Formula & Space group & System & Theory & Remark & Result & observed \\
\hline
Ta3W6Nb2Mo & No. 71 & - & PET-OMat-S (machine-learned potential) & - & S-wave velocity of the polycrystalline material 2.265 km/s; θ_D from elastic constants 295.5 K & - \\
Ag7Cu & No. 69 & - & EAM (force field) & - & V/N 16.6 A^3/atom & - \\
HfZrS3Se & Pm & -2% uniaxial strain along [001] & HSE06+D3 & - & theoretical electronic band gap 1.40 eV & - \\
ZrIr2Zn & No. 123 & - & DFT-PBEsol & - & enthalpy of formation -0.65 eV atom⁻¹ & - \\
Hf2PtS6 & P-3m1 & - & TASK & - & m_h* (harmonic average over directions) 1.232 m_e & - \\
SrAg2PbCl6 & R-3 & - & DFT-r2SCAN & - & CBM effective mass 0.73 m_e & - \\
ScGaO3 & No. 155 & - & r²SCAN+D3(BJ)-ATM & - & V/N 10.6 A^3/atom & - \\
Mg5PdAl & No. 123 & - & SG4 & - & electronic density of states near the Fermi level (within about 0.2 eV) 0.334 states/eV per atom & - \\
K2PdO2 & No. 36 & - & DFT-HSE06 & doubtful: it includes the strain energy of another functional's geometry & enthalpy of formation -1.06 eV atom⁻¹ & - \\
wurtzite CdS & P63mc & +1% uniaxial strain along [0001] & DFT-r2SCAN & without LO-TO splitting & highest optical phonon frequency at Γ 294 cm⁻¹ & CdS (F-43m): highest zone-centre phonon 246 cm⁻¹ (film, 4.1 nm, 100 K, in situ resonant Raman) \\
MgAl2GeN4 & No. 121 & - & DFT-r2SCAN & - & density ρ 3.895 g cm⁻³; mean distance to the closest neighbouring atom 1.900 Å; length of lattice vector a 4.498 Å; c lattice constant 8.719 Å; Mg-site bond length averaged over the 4 nearest neighbours 2.053 Å & - \\
CdSnN2 & No. 166 & - & DFT-r2SCAN & - & theoretical electronic band gap 0.25 eV & - \\
AlO & No. 71 & - & r²SCAN+D3(BJ)-ATM & - & orientationally averaged electronic relative permittivity ε_r,∞ 4.301; mean long-wavelength refractive index 2.074 & - \\
Ta2VRh & No. 123 & - & DFT (LDA) & - & electronic density of states near the Fermi level (within about 0.2 eV) 0.824 states/eV per atom; ⟨v_F⟩ 3.412 10⁵ m/s & - \\
ZnIn2S2Se2 & No. 5 & - & DFT-r2SCAN & - & V/N 25.9 A^3/atom & - \\
Mg2ScSn & No. 123 & - & DFT-r2SCAN & - & electrical resistivity at 300 K 10.1 uOhm cm & - \\
GdKO2 & No. 166 & - & DFT-r2SCAN & - & lowest q = 0 optical phonon frequency ν_opt (minus sign if imaginary) -98.88 cm⁻¹ & - \\
Ba3Hf2TiO9 & No. 164 & - & SevenNet-0 (machine-learned potential) & - & V/N 14.2 A^3/atom & - \\
In2AlAs3 & No. 8 & on the lattice of In2AlSb3 & DFT-PBEsol & - & electronic density of states near the Fermi level (within about 0.2 eV) 0.378 states/eV per atom & - \\
FePtNi10 & No. 12 & - & DFT-HSE06 & - & electronic density of states near the Fermi level (within about 0.4 eV) 0.213 states/eV per atom; degree of spin polarisation around E_F -1.52 %; largest local magnetic moment (spin contribution) 3.474 μ_B & - \\
KSmSe2 & No. 166 & - & HISS & - & electronic density of states near the Fermi level (within about 0.2 eV) 0.607 states/eV per atom; degree of spin polarisation around E_F 99.87 %; largest local magnetic moment (spin contribution) 5.428 μ_B & - \\
ZrCuIn & No. 216 & - & DFT-HSE06 & without LO-TO splitting & highest optical phonon frequency at Γ 214 cm⁻¹ & - \\
Pd3Bi & No. 59 & - & PET-MAD-S 1.6 (machine-learned potential) & - & enthalpy of formation -0.25 eV atom⁻¹ & - \\
FrCsAg2Te2 & No. 164 & - & DFT-PBEsol & without LO-TO splitting & highest optical phonon frequency at Γ 138 cm⁻¹ & - \\
Pb2Ti3O8 & No. 12 & +1.5% biaxial strain in the (010) plane, other dimensions held & SCAN0 & - & theoretical E_g^dir 4.187 eV & - \\
MgSbO2F & No. 11 & -2% uniaxial strain along [001] & DFT-HSE06 & - & theoretical electronic band gap 4.36 eV & - \\
1T-TiSe2 & - & +3.6% uniaxial strain along [11-20] & DFT (LDA) & - & V/N 20.1 A^3/atom & unstrained TiSe2 (P-3m1): volume 21.60 Å³/atom (diffraction) \\
weberite-type La3TaO7 & Cmcm & - & DFT-PBEsol & - & theoretical E_g^dir 3.585 eV & band gap 4.6 eV (orthorhombic weberite) \\
Ta2NbWGe2Si6 & No. 107 & - & DFT-PBEsol & - & enthalpy of formation -0.43 eV atom⁻¹ & - \\
O3-NaCoO2 & - & - & DFT-PBEsol & without LO-TO splitting & highest optical phonon frequency at Γ 578 cm⁻¹ & highest zone-centre phonon 586 cm⁻¹ (powder, Raman scattering) \\
PbMoF6 & No. 148 & - & DFT-PBEsol & doubtful & length of lattice vector a 5.863 Å; c lattice constant 15.29 Å & - \\
chalcopyrite CdSiAs2 & - & +2% biaxial strain in the (100) plane & mBEEF & - & theoretical E_g^dir 1.052 eV & unstrained CdSiAs2 (chalcopyrite, I-42d): band gap 1.55 eV \\